| Formula | Space group | System | Theory | Remark | Result | experimental value |
|---|---|---|---|---|---|---|
| CsBr2F | P4/mmm | - | r2SCAN | - | electron band mass 0.41 m_e | - |
| 6R-tantalum(IV) selenide | R3m, rhombohedral | Na-for-Ta substitution (site 1 of 2), substituted fraction x = 1/8 | r²SCAN+rVV10 | - | ΔE<sub>sub</sub> 1.9 eV | - |
| SrSiO3 | Pm-3m | H substituting for O, 1 in 24 | r²SCAN+D3(BJ) | - | total spin magnetic moment of the cell 1 μ_B; largest atomic spin magnetic moment 0.160 μ_B | - |
| CoSi<sub>4</sub> | I4/mmm, tetragonal | Ni-for-Co substitution, substituted fraction x = 1/5 | r2SCAN | - | lattice constant a 3.727 Å; lattice constant c 10.09 Å; doped-site bond distance d<sub>avg</sub>, averaged over the 8 nearest neighbours 2.314 Å; change in cell volume per atom 0.563 % | - |
| KMnSbI<sub>6</sub> | P312, trigonal | (11-20) facet, d<sub>slab</sub> = 11.3 Å | r²SCAN+rVV10 | doubtful: it includes the strain energy of another functional's geometry | specific surface energy 0.2 J/m2 | - |
| Pb<sub>2</sub>MgGeS<sub>4</sub> | Pmm2, orthorhombic | - | MN15 | - | calculated bandgap energy 2.0 eV | - |
| Sr<sub>2</sub>IrAuIn<sub>4</sub> | Amm2, orthorhombic | neutral Au on the Ir site, 32-atom cell, μ<sub>i</sub> = μ<sub>i</sub>(pure element) | vdW-DF-cx | doubtful: it includes the strain energy of another functional's geometry | defect formation energy -0.7 eV | - |
| ZnGaAlS4 | I-4 | Tl substituting for Zn, 1 in 5 | PBEsol | - | total spin magnetic moment of the cell 1 μ_B; largest atomic spin magnetic moment 0.201 μ_B | - |
| CrB-type YGe | - | (110) facet, d<sub>slab</sub> = 3.9 Å | HSE12s+SOC | - | work function Φ 2.7 eV | - |
| rocksalt titanium(IV) carbide | - | La-for-Ti substitution, substituted fraction x = 1/16 | LDA | doubtful: it includes the strain energy of another functional's geometry | ΔE<sub>sub</sub> 7.0 eV | - |
| In<sub>2</sub>SSe<sub>2</sub> | C2/m, monoclinic | - | HSE06+D3(BJ) | - | electron band mass 0.16 m_e | - |
| lacunar spinel Mo<sub>4</sub>AlS<sub>8</sub> | F-43m, cubic | Ti-for-Mo substitution, substituted fraction x = 1/8 | AM05 | - | average DOS within approximately ±0.4 eV of the Fermi level 0.451 states/eV per atom; total spin magnetic moment of the cell 0.001 μ_B; largest atomic spin magnetic moment 0.000 μ_B | - |
| KNaZnO<sub>2</sub> | C2/c, monoclinic | - | HSE06 | - | average volume per atom 15 Å3/atom | KNaZnO2 (P21/c): volume = 15.13 Å³/atom (diffraction) |
| A15 Cr<sub>3</sub>Rh | - | - | HSE06 | - | average DOS within approximately ±0.4 eV of the Fermi level 0.940 states/eV per atom | - |
| CaAgF4 | I41/a | - | PBEsol | - | bulk modulus B 66 GPa | - |
| BaAuZn<sub>2</sub>Ge | I4mm, tetragonal | neutral Zn on the Ge site, supercell size: 25 atoms | PBEsol | - | average DOS within approximately ±0.4 eV of the Fermi level 0.407 states/eV per atom | - |
| high-pressure δ-vanadia | - | Pt-for-vanadium substitution, 25% Pt doping | r²SCAN+SOC | - | total spin magnetic moment of the cell 0.920 μ_B; largest atomic spin magnetic moment 0.338 μ_B; maximum absolute m<sub>orb</sub> over all atomic sites 0.034 μ_B | - |
| Rh<sub>8</sub>Pt | - | (110)-oriented film, ~11 Å slab cut parallel to {100} of the cubic parent structure, with Co occupying the outermost Rh sites | HSE06 | - | total magnetic moment per atom 0.9 Bohr magnetons per atom | - |
| L12 Pt<sub>3</sub>Ag | - | Li-for-Pt substitution, 8.33% Li doping | r2SCAN | - | average DOS within approximately ±0.4 eV of the Fermi level 0.786 states/eV per atom | - |
| TiRhCuSn | F-43m, cubic | (110) facet, d<sub>slab</sub> = 6.6 Å | optB88-vdW | - | work function Φ 4.6 eV | - |
| Ba<sub>8</sub>Ir<sub>4</sub>Cu<sub>3</sub>Au | R3m, rhombohedral | - | PET-OMat-S (machine-learned potential) | - | average volume per atom 37 Å3/atom | - |
| ordered YPt<sub>2</sub>Ge<sub>1.5</sub>Si<sub>0.5</sub> | P-4m2, tetragonal | neutral Ar interstitial, supercell size: 30 atoms | PBEsol | - | average DOS within approximately ±0.4 eV of the Fermi level 0.359 states/eV per atom | - |
| BaYCuTe<sub>3</sub> | Cmcm, orthorhombic | As-for-Te substitution (6-fold site), substituted fraction x = 1/18 | r2SCAN | - | calculated largest gap near E<sub>F</sub> 0.821 eV; calculated HOMO-LUMO energy gap ΔE<sub>HL</sub> 0.000 eV | - |
| RhZn<sub>2</sub>Ga | P6<sub>3</sub>/mmc, hexagonal | (0001) facet, d<sub>slab</sub> = 15.8 Å | r²SCAN+D3(BJ) | - | specific surface energy 1.5 J/m2 | - |